crystal	space group	system	theory	remark	EA [eV]	observed
ordered W₀.₅Mo₀.₅S₂	-	S(Mo)⁰ center in a sheet, 24-atom cell	HSE06 hybrid DFT	-	4.87	-
monoclinic magnesium beryllium sulfide (MgBe₂S₃)	No. 9	(010) facet, 16.4 Å film	DFT (PBEsol)	-	3.06	-
rhombohedral CaMgP₂Se₆	No. 146	two-dimensional crystal, 4 layers	DFT-LDA	-	4.34	-
(010)-oriented orthorhombic ordered Mg₀.₅Cd₀.₅O surface	No. 59	9.0 Å film	r2SCAN meta-GGA	-	3.26	-
orthorhombic calcium magnesium sulfide (Ca₂MgS₃)	No. 71	(001) facet, 11.6 Å film	DFT-LDA	-	2.18	-
CsSrSbBr6	P312	(11-20) surface, 15.2 Å film	DFT-LDA	doubtful: the cells may differ in a second way, such as a distortion that only some of them made, so their differences needn't come from the stated change	3.91	-
(110)-oriented orthorhombic Bi₂OSF₂ surface	No. 26	3.4 Å film	DFT (PBEsol)	-	4.08	-
monoclinic tin zirconium bromide (SnZrBr₆)	No. 12	two-dimensional crystal, 2 layers	HISS+SOC	-	4.08	-
rhombohedral cadmium indium oxide (Cd₂In₂O₅)	No. 160	(112̄0) facet, 7.1 Å film	r2SCAN meta-GGA	-	4.92	-
orthorhombic potassium gold oxide (KAuO₂)	No. 63	(100) facet, 8.7 Å film	DFT (PBEsol)	-	2.68	-
padmaite (PdBiSe)	-	(001) facet, 6.4 Å film	DFT (PBEsol)	-	4.40	-
ordered AlP₀.₆As₀.₄	-	(010) slab, about 8 Å thick ({110} on the underlying cubic axes)	HSE06 hybrid DFT	-	4.17	-
(010)-oriented monoclinic ordered Hg₀.₂₅Zn₀.₇₅Te surface	No. 8	10.9 Å film	r2SCAN+D3(BJ)	-	3.66	-
InGa4N2As3	R3m	(11-20) surface, 3.7 Å film	HSE06 hybrid DFT	-	3.38	-
(100)-oriented tetragonal Cs₂CaCl₂I₂ surface	No. 139	8.1 Å film	GAM	-	1.77	-
(100)-oriented orthorhombic intermetallic Ba₂CdBi₂ surface	No. 36	5.0 Å film	r2SCAN+rVV10	-	1.62	-
BaSeS	Cmcm	sheet, 1 layer	HSE06+D3	-	2.99	-
(112̄0)-oriented rhombohedral GeHfO₃ surface	No. 160	5.8 Å film	EV93	-	2.42	-
BiSeI	P21/m	sheet, 2 layers	rVV10	-	4.83	BiSeI (Pnma): electron affinity = 4.1 eV (film, UPS ionisation energy minus the measured optical gap)
monoclinic strontium tin sulfide (Sr₂SnS₃)	No. 15	(001) facet, 7.9 Å film	HSE06 hybrid DFT	-	1.29	-
(100)-oriented tetragonal ordered SrSe₀.₈Te₀.₂ surface	No. 87	19.9 Å film	HSE06 hybrid DFT	-	2.12	-
(001)-oriented orthorhombic intermetallic Sr₂Sn surface	No. 62	10.0 Å film	HSE06 hybrid DFT	-	2.21	-
monoclinic lithium chromium bromide (LiCrBr₄)	No. 10	two-dimensional crystal, 1 layer	r2SCAN+rVV10	-	5.36	-
Al3P2Sb	Imm2	(010) surface, 12.1 Å film	r2SCAN+D4	-	4.29	-
tetragonal zinc selenide (ZnSe)	No. 136	(100) facet, 10.3 Å film	r2SCAN+D3(BJ)	-	3.66	ZnSe (F-43m): electron affinity = 4.09 eV (300 K)
(112̄0)-oriented rhombohedral Ga₂NAs surface	No. 160	3.6 Å film	r2SCAN+rVV10	-	3.35	-
trigonal CrSCl	No. 156	two-dimensional crystal, 2 layers	r2SCAN+rVV10	doubtful	5.63	-
trigonal cadmium mercury zinc sulfide (CdHg₂ZnS₄)	No. 156	(112̄0) facet, 4.0 Å film	DFT (PBEsol)	-	3.96	-
HgZn4S4Se	Imm2	(100) surface, 5.8 Å film	HSE06 hybrid DFT	-	3.63	-
(010)-oriented monoclinic Pb₄SnSe₄Te surface	No. 8	4.3 Å film	r2SCAN meta-GGA	-	3.21	-
LaVO4	I41/a	(001) surface, 5.9 Å film	HSE06 hybrid DFT	-	2.84	-
Ba2CaB2S6	C2/m	(100) surface, 9.9 Å film	HSE06 hybrid DFT	-	1.73	-